First-principles data

* NiPtSi (P4/nmm): r2SCAN meta-GGA bulk modulus 231 GPa
* CuPt-ordered In0.5Ga0.5P: r²SCAN+rVV10 net magnetic moment 0.0 μB/atom
* CrSnO4F2 (C2/m): r²SCAN+rVV10 net magnetic moment 0.0 μB/atom
* Zr6GeN2Te (Pmmn): a learned potential, on slabs that it relaxed and DFT didn't mean surface energy of the equilibrium shape, from slabs that a learned potential relaxed and DFT didn't 1.74 J/m², share of the equilibrium shape on its main form of face, from slabs that a learned potential relaxed and DFT didn't 26 %, flatness of the equilibrium shape, from slabs that a learned potential relaxed and DFT didn't 1.39, elongation of the equilibrium shape, from slabs that a learned potential relaxed and DFT didn't 1.19, sphericity of the equilibrium shape, from slabs that a learned potential relaxed and DFT didn't 0.92
* thorium oxytelluride (P4/nmm): HSE06 hybrid DFT volume 24 Å³/atom; vs measured: volume 21.47 Å³/atom (diffraction)
* (0001)-oriented WC-type tungsten mononitride surface: RPBE adsorption energy of H by RPBE -0.34 eV, adsorption energy of OH by RPBE -1.04 eV, adsorption energy of H less that of OH by RPBE 0.70 eV
* (310)-oriented Sc4ZrN4 surface (I4/m): r2SCAN meta-GGA surface energy 1.5 J/m2
* aluminium arsenate (P2/c): HSE06 hybrid DFT calculated least direct gap 4.68 eV, calculated band gap with spin-orbit coupling 4.68 eV
* LaLuSe3 (P21/m): HSE06 hybrid DFT calculated least direct gap 2.09 eV, calculated band gap with spin-orbit coupling 1.54 eV
* CdSc2Zr2Se2S6 (Imm2): a learned potential, on a structure that the potential relaxed and DFT didn't volume by a learned potential, on a structure that it relaxed and DFT didn't 23.19 Å³ per atom, formation energy by a learned potential, on a structure that it relaxed and DFT didn't -1.713 eV per atom, energy above rivals by a learned potential, on a structure that it relaxed and DFT didn't 26 meV per atom
* Hf2Ta4C5 (C2): r2SCAN meta-GGA density 13.79 g/cm³, energy above competing phases 19 meV/atom, cohesive energy 8.36 eV/atom, states at Fermi level 0.14 per eV per atom
* Zn3Te2Se (I-4m2), interstitial H: the study of a defect (r²SCAN, against HSE06's band edges) defect's formation energy in mid-gap, under the growth that favours it 1.98 eV
* (0001)-oriented CaPd9Hg2 surface (R-3m): r2SCAN meta-GGA surface energy 1.0 J/m2
* copper monoselenide (P6_3mc): r²SCAN+rVV10 density 5.98 g/cm³, energy above competing phases 33 meV/atom, cohesive energy 3.57 eV/atom, states at Fermi level 0.71 per eV per atom; vs measured: CuSe (P63/mmc): cohesive energy 603 kJ/mol (heats of formation); CuSe (klockmannite, P63/mmc): density 6.122 g/cm³ (298 K, X-ray density)
* NaMoSeS (P-1): r²SCAN+rVV10 volume 18 Å³/atom
* CsPt3In4Ga (P6/mmm): r²SCAN+rVV10 volume 27 Å³/atom
* Th2Pt2PbSn (P-4m2): r²SCAN+rVV10 net magnetic moment 0.0 μB/atom
* (102)-oriented ordered CdTe0.25Se0.75 surface (I-42m): r2SCAN meta-GGA surface energy 0.3 J/m2
* Tl2Cd23Be5S30 (P1): r²SCANh net magnetic moment 0.0 μB/atom
* TiAg2Au (P4/nmm): r2SCAN meta-GGA formation energy -0.2 eV/atom
* (130)-oriented ordered AlSb0.5As0.5 surface (Pmc2_1): r²SCAN+rVV10 surface energy 0.8 J/m2
* SrLaO (C2/m): r²SCAN+rVV10 volume 37 Å³/atom
* TiTaNbMo2Tc2 (R3m): r2SCAN meta-GGA mean energy of a set of vacancies 3.53 eV
* InAsSe3 (R3m): r²SCAN+rVV10 net magnetic moment 0.0 μB/atom
* BaLa2AlO4N (I4/mcm): r²SCAN+rVV10 formation energy -3.0 eV/atom
* Gd4Si3O12 (R3): HSE06 hybrid DFT volume 13 Å³/atom
* MoRe3Te2Se4S2 (P1): r2SCAN meta-GGA formation energy -0.4 eV/atom
* (100)-oriented Ba2ZnP2 surface (Ibam): the study of adsorption in HSE06 (starting from r²SCAN's structures) adsorption energy of CO by HSE06 -0.23 eV
* CePt2O4 (I4_1/a): r²SCAN+U (remark: the magnetic order is undecided) net magnetic moment 0.1 μB/atom
* YAsO (P4/nmm): r2SCAN meta-GGA volume 18 Å³/atom
* Ag12Ti5SnS18 (P3): r²SCAN+rVV10 bulk modulus 77 GPa
* (0001)-oriented apatite-type Ba5V3O12F surface: r2SCAN meta-GGA surface energy 0.5 J/m2